Computed values

- GaS [R3m], (0001) surface, ending in S over Ga, from the bulk band edges: r2SCAN+rVV10 ionization potential 5.78 eV [measured: GaS (P63/mmc): ionisation energy = 6.5 eV (ultraviolet photoemission in ultrahigh vacuum)]